## monoclinic Na2O6IBr in No. 8
MACE-MPA-0 (machine-learned potential) results
formation energy: -0.93 eV per atom

## ScAgSTe in Pmm2
DFT-HSE06 results
calculated band gap: 0.60 eV

## tetragonal BeGeP2 in No. 122, uniaxial strain ε = +1.5% along [001]
HSE06@PBE results
calculated band gap: 1.48 eV

## tetradymite-type Sb2SeTe2, applied [11-20]–[0001] shear of +0.75%
SevenNet-l3i5+D3(BJ) (machine-learned potential) results
energy relative to the unstrained cell: 0.120 meV/atom
shear stress: 0.172 GPa

## ε-Ti2N in No. 136
DFT-PBE results
volume: 12.4 Å³ per atom
experiment: volume 12.37 Å³/atom (diffraction)

## tetragonal BiOCl, uniaxial strain ε = -1% along [001]
PBE+D3(BJ) results
volume: 18.5 Å³ per atom
experiment: unstrained BiOCl (P4/nmm): volume 18.52 Å³/atom (diffraction)

## InGaSe2 in I222, -0.5% uniaxial strain along [010]
DFT-PBEsol results
volume: 24.4 Å³ per atom

## orthorhombic CdAgPO4 in No. 63
HSE06@PBE results
calculated band gap: 2.73 eV